Calculated properties

In2Pd2Ni4N (space group I4/mmm); r²SCAN; bulk modulus 166 GPa
Sm4(HO2)(SeO4)4(OH)3·4H2O (space group P1); r²SCAN+rVV10; bulk modulus 54 GPa
CaPtSiO5 (space group P-1); r²SCAN; bulk modulus 108 GPa
Ti7Al2O15 (space group C2/m); r²SCAN; bulk modulus 215 GPa
Cu2GeTe2S (space group Imm2); r²SCAN; bulk modulus 61 GPa
MnTi7O16 (space group P-1); r²SCAN; bulk modulus 232 GPa
Nb2Ta7NaC9 (space group P4/mmm); r²SCAN; bulk modulus 204 GPa
Zn3NiMo6N2 (space group R32); r²SCAN; bulk modulus 252 GPa
CdZnBe2Te4 (space group I-4); r²SCAN; bulk modulus 51 GPa
SnPd2HfSc2 (space group I4_1/amd); r²SCAN; bulk modulus 117 GPa
TiRa4O6 (space group C2/m); r²SCAN; bulk modulus 73 GPa
Al3SbO7 (space group P-1); r²SCAN; bulk modulus 214 GPa
PtTi15O32 (space group C2); r²SCAN; bulk modulus 229 GPa
Mo3Li2Se4 (space group R-3); r²SCAN; bulk modulus 60 GPa
Al2Ti4Po (space group P4/nmm); r²SCAN; bulk modulus 90 GPa
AgGe23O47 (space group Pm); r²SCAN; bulk modulus 232 GPa
arsenopyrite-type RuSbS; r²SCAN; bulk modulus 143 GPa
ZrHf5C6 (space group C2/m); r²SCAN; bulk modulus 243 GPa
W2ZrN4 (space group Pbcn); r²SCAN; bulk modulus 277 GPa
Zr6Sc2Mg2C3N7 (space group Cmmm); r²SCAN; bulk modulus 225 GPa
Ca2Li3PN4 (space group P2_1); r²SCAN; bulk modulus 83 GPa
BN (space group P3m1); r²SCAN+rVV10; bulk modulus 395 GPa [lab value: BN (zincblende, F-43m): bulk modulus 401 GPa (ceramic)]
ZrTm2S5 (space group Pnma); r²SCAN+rVV10; bulk modulus 97 GPa
CsSc12Te15 (space group P-62m); r²SCAN+rVV10; bulk modulus 27 GPa
Cr4PaC4 (space group I4/m); r²SCAN; bulk modulus 199 GPa
Ru15Sr8As16 (space group P-4m2); r²SCAN; bulk modulus 80 GPa
Cd4Pd5Mn (space group P2/m); r²SCAN; bulk modulus 130 GPa
PaTh6La2S10 (space group C2/m); r²SCAN; bulk modulus 92 GPa
CaGeF6 (space group R-3); r²SCAN; bulk modulus 12 GPa
SiAsSe (space group C2); r²SCAN+rVV10; bulk modulus 28 GPa
V4Bi2BaO16 (space group P-3); r²SCAN+rVV10; bulk modulus 33 GPa
Al2S3 (space group Pbcn); PBEsol; bulk modulus 104 GPa